Formula	Space group	Case	Theory	Remark	Volume [Å^3/atom]	observed
barium cadmium germanide BaCd2Ge2	I4/mmm	-	PBEsol	-	24.3	volume = 25.03 Å³/atom (298 K, diffraction)
Hf-Cr-In compound Hf2CrIn	P4/mmm	+1.6% uniaxial strain along [100]	r²SCAN+rVV10	-	18.8	-
HgZn2CdTe4	Pm	-	Stillinger-Weber (force field)	-	31.0	-
B3 BeS	-	-3% biaxial strain in the (001) plane	MS-PBEl	-	14.0	-
W-Cu-Al compound WCuAl	P3_112	-	PBEsol	-	14.1	-
anatase TiO2	-	+0.75% uniaxial strain along [100]	PBEsol	-	11.3	unstrained TiO2 (I41/amd): volume = 11.37 Å³/atom (298 K, diffraction)
Ba-Pd-Au compound BaPd3Au2	P6/mmm	-	MS-B86bl	-	20.3	-
Sc4NS3	Cmmm	-	r²SCAN+rVV10	-	16.0	-
tantalum niobium vanadium carbide Ta2NbV3C3	P3m1	-	r2SCAN	-	12.4	-
tungsten germanide W2Ge	P-3m1	-	BEEF-vdW	-	16.3	-
gallium aluminum nitride GaAl2N3	P-3m1	-	MS-PBEl	-	8.8	-
Ba2Y2O5	Ima2	-	MACE-MPA-0 (machine-learned potential)	-	19.2	-
Sr-Ca-Cu compound SrCa3Cu	Pm-3m	-	PBEsol	-	36.8	-
yttrium gallium nitride Y3GaN	Pm-3m	+0.8% uniaxial strain along [001]	MACE-MPA-0 (machine-learned potential)	-	21.6	-
NbWSSe3	P3m1	-0.8% biaxial strain in the (0001) plane	r²SCAN+D3(BJ)	-	20.3	-
LiCa4P3N6	Im-3m	-	r2SCAN	-	14.7	-
Sb3GaS4Te2	Cm	-	r2SCAN	-	34.2	-
In3NAs2	P3m1	-2% biaxial strain in the (10-10) plane	PET-MAD-S 1.6 (machine-learned potential)	-	23.3	-
lithium nitride LiN3	R-3m	-	HSE06	-	11.2	-
manganese ruthenium silicide Mn2RuSi	Pmmm	-	PET-OMat-S (machine-learned potential)	-	12.1	-
KNa2TlBrCl3	Pm	-	CAM-B3LYP	-	28.7	-
Cs2Cd2SnTe4	C2/m	-1% uniaxial strain along [100]	MACE-MPA-0 (machine-learned potential)	-	40.1	-
Ti-Ni compound Ti4Ni3	P6/mmm	-	PBEsol	-	13.3	-
barium strontium telluride BaSrTe2	P4/mmm	-	r2SCAN	-	41.1	-
Nb-Ni-Ru compound Nb4NiRu	P2/m	-	PBEsol	doubtful: it relaxed to a cell whose proportions differ from the given one's by over 8%	15.9	-
Cu4ZnAl	C2/m	-1.5% biaxial strain in the (100) plane	BEEF-vdW	-	12.8	-
MgZn3Se3Te	Amm2	-	GAM	-	27.1	-
InGa4P3As2	R3m	-	LDA	-	21.6	-
La-Zn-Ga compound La3Zn2Ga	P4/mmm	+1.5% biaxial strain in the (100) plane	r2SCAN	-	27.0	-
Mg5Se2Te3	I-4m2	-	optB88-vdW	-	30.8	-
Zn-Al compound Zn4Al	C2/m	-	LDA	-	14.3	-
Mg2PbSnS4	P2/m	-	PET-MAD-S 1.6 (machine-learned potential)	-	21.7	-